Calculated properties

monoclinic Bi2Cr4O15 (space group C2, #5) / r2SCAN+rVV10 / ΔHf -1.67 eV/atom
monoclinic CaTa2F12 (space group P21, #4) / r2SCAN+rVV10 / barrier height for layer gliding 1.71 meV/Å² / sliding barrier ΔE_slide (larger value if there are two inequivalent gaps) 1.71 meV/Å²
monoclinic CuHg2Be2GaTe6 (space group C2, #5) / r2SCAN+rVV10 / shear modulus G 25 GPa / Young's modulus E 66 GPa
cubic Ni2CuAl (space group Fm-3m, #225) / r2SCAN / volume per atom 11.3 Å^3/atom
tetragonal LiTaTeO6 (space group P42nm, #102) / r2SCAN / volume per atom 11.2 Å^3/atom
triclinic Sr15LaAcHf15O48 (space group P1, #1) / r2SCAN0 / ρ_calc 7.73 g/cm3 / energy relative to competing phases 18 meV atom⁻¹
hexagonal ordered In0.5Al0.5Te (space group P63mc, #186), H(i) / r2SCAN+rVV10, against HSE06's band edges (remark: relaxed again to a c axis 7% shorter than its try's) / EC − ED 1.00 eV / acceptor transition level relative to the valence band maximum 0.27 eV / deepest defect level measured from the nearest band edge 0.27 eV / formation energy of H_i⁺ at the VBM 1.04 eV
rhombohedral Ba2Mg14Pt8Cu21 (space group R-3m, #166) / r2SCAN / shear modulus G 31 GPa / Young's modulus E 81 GPa
tetragonal Cu3PTe4 (211) (space group I-42m, #121) / r2SCAN+rVV10 / E_surf 0.49 J/m^2
Sc2Ru3Si (space group R-3m) / r2SCAN / ΔHf -0.62 eV/atom
cubic HfZrC (211) (space group F-43m, #216) / r2SCAN / E_surf 2.42 J/m^2
cubic ordered Cd0.125Zn0.875Se (space group F-43m, #216) / a search for surface states (r2SCAN) / calculated extension of empty surface states into the gap from the conduction band edge 0.00 eV / calculated energy by which filled surface states extend into the bandgap 0.01 eV / calculated portion of the bandgap spanned by surface states 0.01 eV
monoclinic Ag2TiTe3 (11-1) (space group C2/m, #12) / r2SCAN+rVV10 (remark: perhaps lowered by a distortion) / E_surf 0.26 J/m^2
orthorhombic PbSnTe2 (space group Pmc21, #26) / r2SCAN+rVV10 / volume per atom 33.0 Å^3/atom
monoclinic TaS3 (space group P21/m), (10-1) surface / r2SCAN+rVV10 / E_surf 0.20 J/m^2
tetragonal ZnGeN2 (space group P-4m2, #115) / HSE06 / volume per atom 11.3 Å^3/atom [expt.: ZnGeN2 (Pna21): volume = 11.40 Å³/atom (diffraction)]
orthorhombic Ta2ReFeAl2 (010) (space group Cmcm, #63) / r2SCAN / work function Φ 4.20 eV
orthorhombic ScNi4Si (space group Cmmm, #65) / PBEsol / ρ_calc 6.88 g/cm3 / total density of states (TDOS) at EF 0.64 per eV per atom
orthorhombic MgAl2GeAs4 (010) (space group Pmn21, #31) / r2SCAN+rVV10 / E_surf 0.75 J/m^2
LiMgMnIn14As16 (space group Fmm2) / r2SCAN+rVV10 / ΔHf -0.37 eV/atom
orthorhombic Ni4IrN (space group Cmmm, #65) / r2SCAN / ΔHf 0.12 eV/atom
MnTi4O10 (space group I41/a) / r2SCAN / ρ_calc 4.04 g/cm3 / energy relative to competing phases 26 meV atom⁻¹ / cohesive energy (E_coh) 6.39 eV/atom
tetragonal LiTaGa2 (space group P4/mmm, #123) / PBEsol / shear modulus G 81 GPa / Young's modulus E 197 GPa
hexagonal Ba2Pd9Hg (space group P-6m2, #187) / BEEF-vdW / volume per atom 21.1 Å^3/atom